## CuHgCl4 (P-4m2)
PBE+D3(BJ) results
E_form: -0.54 eV atom⁻¹

## FeNi (#221)
PBEsol results
E_form: 0.11 eV atom⁻¹

## ReS5Se3W3 (#156)
r2SCAN+D3(BJ)-ATM results
E_form: -0.70 eV atom⁻¹

## zirconium(IV) molybdate (#164)
PBE+D3(BJ) results
E_form: -2.40 eV atom⁻¹

## Nb2O9Pb3Sn (#123)
PBEsol results
E_form: -1.84 eV atom⁻¹

## spinel dicobalt titanate (#227)
PBEsol results
E_form: -1.73 eV atom⁻¹
experimental value: formation enthalpy -1447 kJ/mol (298 K)

## CdHgMgO3 (#36)
WC results
remark: doubtful: it includes the strain energy of another functional's geometry
E_form: -1.39 eV atom⁻¹

## CoCu (#65)
MACE-MPA-0 (machine-learned potential) results
E_form: 0.19 eV atom⁻¹

## TaMoS2Se2 (P-6m2)
PBE results
remark: doubtful: it includes the strain energy of another functional's geometry
E_form: -0.78 eV atom⁻¹

## Si4Ta3Zr (#47)
PBE results
remark: doubtful: it includes the strain energy of another functional's geometry
E_form: -0.30 eV atom⁻¹

## SbP2 (P21/m)
r2SCAN+D3(BJ) results
remark: doubtful: it includes the strain energy of another functional's geometry
E_form: 0.23 eV atom⁻¹

## PbS3Zr (#99)
PBE results
E_form: -1.02 eV atom⁻¹

## BaS6SrZr2 (#187)
PBEsol results
E_form: -1.75 eV atom⁻¹

## Co2Mo (#227)
r2SCAN results
remark: doubtful
E_form: 0.06 eV atom⁻¹

## CCrTaV (#164)
PBEsol results
remark: doubtful: it includes the strain energy of another functional's geometry
E_form: -0.09 eV atom⁻¹

## ordered AlAs0.6Sb0.4 (#44)
SevenNet-0 (machine-learned potential) results
E_form: -0.36 eV atom⁻¹

## CGe2Si2Zr (#156)
PBE results
remark: doubtful: it includes the strain energy of another functional's geometry
E_form: 0.14 eV atom⁻¹

## HfN2Nb (#123)
PET-OMat-S (machine-learned potential) results
E_form: -1.37 eV atom⁻¹

## BiNaPtRh (#216)
MACE-MPA-0 (machine-learned potential) results
E_form: -0.06 eV atom⁻¹

## tungsten hemiboride (#140)
SevenNet-l3i5 (machine-learned potential) results
E_form: -0.30 eV atom⁻¹
experimental value: formation enthalpy -65.3 kJ/mol (tetragonal C16 CuAl2-type, 298 K)

## Ba2O6SnZr (#123)
SevenNet-0 (machine-learned potential) results
E_form: -2.77 eV atom⁻¹

## alpha-quartz silicon(IV) oxide
MS2 results
remark: doubtful: it includes the strain energy of another functional's geometry
E_form: -2.69 eV atom⁻¹
experimental value: formation enthalpy -910.9 kJ/mol (298 K, Kubaschewski thermochemical tables)

## triiron tetraselenide (#12), ferromagnetically ordered
r2SCAN+rVV10 results
remark: doubtful: it includes the strain energy of another functional's geometry
E_form: -0.19 eV atom⁻¹
experimental value: Fe3Se4 (C2/m): formation enthalpy -50.7 kcal/mol (298 K)

## bismuth scandium oxide (#160)
PBEsol results
remark: doubtful: it includes the strain energy of another functional's geometry
E_form: -2.39 eV atom⁻¹

## Hf2N4TaTi (#10)
PBE results
E_form: -1.54 eV atom⁻¹

## magnesium metagermanate (#15)
MACE-MPA-0 (machine-learned potential) results
E_form: -2.29 eV atom⁻¹
experimental value: MgGeO3 (phase not stated): formation enthalpy -1208.3 kJ/mol, or -2.5046 eV/atom (298 K)

## Nb2Mo2CP3 (P3m1)
SCAN results
remark: doubtful: it includes the strain energy of another functional's geometry
E_form: -0.60 eV atom⁻¹

## sodium tetrahydridoborate (#63)
PBE+D3(BJ) results
remark: doubtful: the cell isn't fully relaxed
E_form: -0.36 eV atom⁻¹
experimental value: NaBH4 (I, Fm-3m): formation enthalpy -183.3 kJ/mol

## hexagonal FeMnP (#189)
PBEsol results
E_form: -0.63 eV atom⁻¹

## ordered InP0.25As0.75 (#38)
SevenNet-0 (machine-learned potential) results
E_form: -0.22 eV atom⁻¹

## CoGePdSi (#4)
PBE results
E_form: -0.28 eV atom⁻¹

## AlLaLu2O6 (#38)
SCAN results
remark: doubtful: it includes the strain energy of another functional's geometry
E_form: -3.62 eV atom⁻¹